DFT results

Formula; Space group; Case; Theory; Remark; Result; experiment
RuCuAl4; R-3m; -; HSE06 hybrid DFT; doubtful: it includes the strain energy of another functional's geometry; energy of formation -0.30 eV/atom; -
Mg2GeZnO4; Pmm2; on the lattice of Mg2SnZnO4; SCAN0; -; calculated band gap 3.36 eV; -
Cs2SrCd2S4; C2/m; -; DFT (PBEsol); -; bulk modulus 27 GPa; -
RbNaAuBi; Ama2; -; r2SCAN meta-GGA; -; "lattice constant a 6.748 Å; lattice constant b 7.602 Å; lattice constant c 10.60 Å; density 6.281 g/cm³; mean distance to the nearest neighbour 3.060 Å"; -
α-MnSe; Fm-3m; -; HSE06 hybrid DFT; not the ground state; volume 20.7 Å³/atom; volume 20.66 Å³/atom (diffraction)
Y2GeS; R-3m; -; DFT (PBEsol); without LO-TO splitting; top optical phonon 256 cm-1; -
Ca2SSe; R-3m; -0.75% uniaxial strain along [0001]; HSE06 hybrid DFT; -; calculated smallest direct gap 4.018 eV; -
rock-salt calcium oxide; Fm-3m; +2% biaxial strain in the (110) plane, other dimensions held; PET-OMat-S+D3(BJ) (machine-learned potential); without LO-TO splitting; top optical phonon 259 cm-1; unstrained CaO (Fm-3m): highest zone-centre phonon 295 cm⁻¹ (infrared dielectric response)
LiSrBi; P63/mmc; -; SevenNet-l3i5+D3(BJ) (machine-learned potential); -; lowest optical phonon at the zone centre (negative if imaginary) -30.20 cm⁻¹; -
K2MgC2O6; R-3m; -; DFT (PBEsol); without LO-TO splitting; top optical phonon 1433 cm-1; -
Al2SnTe; I-42d; -; DFT-LDA; doubtful: it includes the strain energy of another functional's geometry; energy of formation -0.07 eV/atom; -
LaAgCuAl3; P-6m2; -; HSE06 hybrid DFT; -; density of states within about 0.2 eV of the Fermi level 0.242 states/eV per atom; -
Hf3Te2; I4/mmm; -; rev-vdW-DF2; -; lowest optical phonon at the zone centre (negative if imaginary) 61.80 cm⁻¹; -
MgNbI4; R-3m; -; rVV10; -; volume 32.2 Å³/atom; -
AgTlSnCl6; P312; -; r2SCAN meta-GGA; -; volume 30.7 Å³/atom; -
CdMg3Se3Te; R3m; -; DFT (PBEsol); -; "hole mass (harmonic mean over directions) 0.401 m_e; shear modulus (Hill average) 14.09 GPa; Young's modulus (Hill average) 38.29 GPa; elastic constant C11 67.90 GPa; elastic constant C12 35.44 GPa"; -
zirconium disilicide; I4/mmm; -; MACE-MPA-0 (machine-learned potential); -; volume 16.4 Å³/atom; ZrSi2 (Cmcm): volume 16.71 Å³/atom (diffraction)
CdGaSbTe; R3m; -; optB88-vdW; -; bulk modulus 38 GPa; -
SnSi3; Pmma; -3% uniaxial strain along [001]; PET-OMat-S (machine-learned potential); -; volume 23.5 Å³/atom; -
NbFe4Au; F-43m; -; DFT (PBEsol); -; "density of states within about 0.2 eV of the Fermi level 0.556 states/eV per atom; spin polarisation near the Fermi level -2.65 %; shear modulus (Hill average) 116.4 GPa; Young's modulus (Hill average) 299.2 GPa; elastic constant C11 370.2 GPa; elastic constant C12 162.7 GPa"; -
Rb3AuC4N4; R3c; on the lattice of K3AuC4N4; HSE06 hybrid DFT; -; calculated band gap 5.67 eV; -
Ga2Se3; Imm2; on the lattice of Ga2S3; HSE06 hybrid DFT; -; calculated band gap 1.86 eV; unstrained Ga2Se3 (phase not stated): band gap 1.9 eV
FePt2Sb; I4/mmm; -; SevenNet-l3i5 (machine-learned potential); -; "shear modulus (Hill average) 29.81 GPa; Young's modulus (Hill average) 84.42 GPa; elastic constant C11 188.6 GPa; elastic constant C12 140.1 GPa; elastic constant C13 158.3 GPa; elastic constant C33 247.1 GPa"; -
IO2F; Cc; -; rVV10; -; calculated band gap 2.55 eV; -